Computed values

Compound; Space group; Case; Method; Remark; Volume [Å³/atom]; measured
LiCuSb; P6_3mc, #186; -; SevenNet-0 (machine-learned potential); doubtful: it relaxed to a cell whose proportions differ from the given one's by over 8%; 18.4; -
TiVSiGe; Pmmm, #47; (2+2) SL; PET-OMat-S (machine-learned potential); -; 14.6; -
SiGeO4; P-42_1m, #113; (2+2) SL; PBE; -; 8.9; -
NaBiTe2; I4_1/amd, #141; -; PBEsol; -; 31.6; -
CsSnIClBr; Pmm2, #25; (2+2) SL; PET-OMat-S (machine-learned potential); -; 43.1; -
La2BiO2; I4/mmm, #139; -; PBEsol; -; 22.8; -
TiW2; Fmmm, #69; -; PBE; -; 16.3; -
Ta2Nb2Si3Ge; Pm, #6; -; PBEsol; -; 15.9; -
Fe2CoNiB4; Pm, #6; (1+1) SL; PBE; -; 7.9; -
ZnCdC2O6; R32, #155; (2+2) SL; MACE-MPA-0 (machine-learned potential); -; 10.9; -
HfTiMo2CN3; P3m1, #156; (2+2) SL; PBEsol; -; 10.4; -
HfVO4; Cmmm, #65; (1+1) SL; PBEsol; -; 11.2; -
TaNbRe2; C2/m; -; MACE-MPA-0 (machine-learned potential); -; 16.3; -
PdBr2; R-3m, #166; -; r²SCAN+rVV10; -; 23.7; PdBr2 (C2/c): volume = 27.39 Å³/atom (diffraction)
CuPt-ordered GaAlAs2; R3m, #160; -; PET-OMAD-S (machine-learned potential); -; 22.8; -
Zr3Nb3Hg2; P321, #150; (3+3) SL; PBEsol; -; 19.4; -